Task: estimate the DFT-HSE06 result for Ta6PdPt [Pm-3, #200].
Answer: mean atomic volume 17.1 Å³ per atom

Task: estimate the r²SCAN+rVV10+SOC result for SrRhZn [P4/nmm, #129].
Answer: mean atomic volume 23.1 Å³ per atom

Task: estimate the DFT-PBEsol result for CaRu2CP [Cmcm].
Answer: mean atomic volume 14.4 Å³ per atom

Q: What does rev-vdW-DF2 give for stibnite Sb2S3 [Pnma, #62]?
A: The mean atomic volume is 24.2 Å³ per atom.
Experiment gives it a volume of 24.37 Å³/atom (diffraction).